With RPBE, we obtain for a (10-11) slab of FeZr<sub>6</sub>Br<sub>12</sub> (space group R-3, no. 148) (remark: relaxed again to a c axis 12% longer than its try's) a RPBE adsorption energy of H<sub>2</sub>O of -0.51 eV.
Calculations on MgMoO<sub>4</sub> (space group P-1, no. 2) with r2SCAN yield a bulk modulus B of 60 GPa.
With r2SCAN, we obtain for GdAl<sub>23</sub>TiSi<sub>5</sub>O<sub>48</sub> (space group Pm, no. 6) a computed band-gap energy of 2.66 eV.
With r2SCAN, we obtain for Sr<sub>3</sub>LaAlNb<sub>4</sub>SiO<sub>14</sub> (space group P2<sub>1</sub>, no. 4) a computed band-gap energy of 1.78 eV.
With r2SCAN, we obtain for Sr<sub>8</sub>Ca<sub>8</sub>Y<sub>7</sub>Ru<sub>8</sub>O<sub>45</sub>(BO<sub>3</sub>) (space group P1, no. 1) a ΔH<sub>f</sub> of -2.67 eV per atom.
With r2SCAN, we obtain for TlAl<sub>3</sub>Mo<sub>3</sub>O<sub>11</sub> (space group P6<sub>3</sub>mc, no. 186) a bulk modulus B of 190 GPa.
Calculations on Pd<sub>2</sub>AlO<sub>6</sub> (space group P4<sub>2</sub>/mnm, no. 136) with r2SCAN yield a maximum local moment m<sub>max</sub> of 0.15 Bohr magnetons, a μ_0M_s of 0.13 T, a magnitude of the spin polarization at the Fermi level of 64 % and a min(E<sub>non</sub>-FM) − E<sub>FM</sub> of 8 meV per magnetic atom.
Calculations on the (10-11) surface of GeSi3 (space group R-3m) with r2SCAN yield a vacuum work function of 5.15 eV.
Calculations on a He interstitial defect (He<sub>i</sub>) in Sc<sub>6</sub>Hf<sub>3</sub>C<sub>8</sub> (space group P-31m, no. 162) with r2SCAN yield a Δμ<sub>tot</sub> of the cell upon incorporation of a single He atom of 0.00 Bohr magnetons.
Calculations on the (131) surface of SrRhGe3 (space group Cmmm) with r2SCAN (remark: on (131), with the saddle 0.46 eV below the gas) yield a r2SCAN E<sub>act</sub> for surface dissociation of H<sub>2</sub> (gas-phase initial state) of 0 eV.
With r2SCAN+rVV10, we obtain for Lu<sub>2</sub>Y<sub>5</sub>N<sub>6</sub>F<sub>2</sub> (space group R-3m, no. 166) a net magnetization of 0.00 μB/atom.
In the lab, KI (Fm-3m) shows a shear modulus of 5.96 GPa. In the lab, KI (NaCl structure, Fm-3m) shows a Young's modulus of 15.34 GPa (polycrystal, 298 K, Voigt-Reuss-Hill average of single-crystal constants, from single-crystal elastic constants). Calculations on KI (space group Pm-3m) with r2SCAN+rVV10 yield a modulus of rigidity (G) of 9 GPa and a tensile modulus of 22 GPa.